BaIrNiCu in R3m, #160, (0001)-plane biaxial strain: +0.8% / hybrid DFT (HSE06) (remark: without LO-TO splitting) / highest phonon wavenumber at q = 0 (without LO–TO splitting): 227 cm⁻¹
PtMn in P4/mmm / PBEsol+SOC / net spin moment: 0.00 μB per atom
Zn2SiO4 in Cmmm, #65 / r²SCAN-L / atomic volume: 9.7 Å³ per atom [experimental value: Zn2SiO4 (R-3): volume = 12.46 Å³/atom (diffraction)]
GaN, +2.4% axial strain in the [1-100] direction / hybrid DFT (HSE06) / calculated Eg^dir: 3.038 eV [experimental value: unstrained GaN (wurtzite, P63mc): band gap = 3.4 eV (at Γ)]
AlAs / DFT-PBEsol / Voigt-Reuss-Hill Poisson ratio ν_VRH: 0.270 / empirically estimated Vickers hardness: 5.946 GPa / longitudinal wave speed cL in a polycrystal: 5.815 km/s / polycrystalline shear wave velocity: 3.266 km/s / θD^el: 380.9 K [experimental value: Poisson's ratio = 0.26 (zincblende), microindentation hardness = 5 GPa (sphalerite, 50 g load), longitudinal speed of sound = 5.7 km/s (approximate, derived from GaAs/AlAs superlattice line frequencies with elastic model, along growth axis, Raman folded acoustic phonons), Debye temperature = 417 K (cubic, 300 K)]
InGaSTe2 in Cc / DFT (r2SCAN) / electron band mass: 0.26 mₑ
MgTi2O4 in Fd-3m, +1% biaxial strain in the (110) plane / PET-OMat-S (machine-learned potential) / energy relative to the unstrained structure: 1.484 meV atom⁻¹ / mean in-plane stress σ∥ (positive = tensile): 2.131 GPa
CsNaAg2Se2 in P-3m1, #164 / PET-OMAD-S (machine-learned potential) / atomic volume: 25.8 Å³ per atom
CsK4CuO2Se in P4/mmm, +0.75% uniaxial strain along [001] / DFT-PBEsol / energy relative to the unstrained structure: 0.263 meV atom⁻¹ / uniaxial normal stress (compression negative): 0.390 GPa
Mg4Zn3HgAs4 in P1 / MACE-MPA-0 (machine-learned potential) (remark: doubtful: it relaxed to a cell whose proportions differ from the given one's by over 8%) / Hill-averaged shear modulus GH: 10.88 GPa / Hill Young's modulus EH: 30.25 GPa / Voigt-Reuss-Hill Poisson ratio ν_VRH: 0.390 / longitudinal wave speed cL in a polycrystal: 3.412 km/s / polycrystalline shear wave velocity: 1.451 km/s / θD^el: 176.3 K
SnHgS2 in P3m1 / evGW0@r²SCAN / calculated bandgap energy: 1.22 eV
BeHgZnS3 in Imm2, #44, (100)-plane biaxial strain: +0.75% / PET-OMAD-S (machine-learned potential) / atomic volume: 19.3 Å³ per atom
PtMnSe4 in P2/m, #10 / hybrid DFT (HSE06) (remark: not the ground state; doubtful: it includes the strain energy of another functional's geometry) / formation energy: -0.48 eV per atom
ZnHfF6 in Fm-3m, #225 / DFT-PBEsol / electron band mass: 0.58 mₑ
Sr2ScNbO6 in Fm-3m, #225, in the Sr2AlNbO6 lattice / HSE06+BSE / EB of the lowest-lying direct exciton: 0.474 eV / index of refraction at 589 nm (excitons included): 2.265
InGeTe in R-3m, #166 / LAK (remark: doubtful: it includes the strain energy of another functional's geometry) / formation energy: -0.28 eV per atom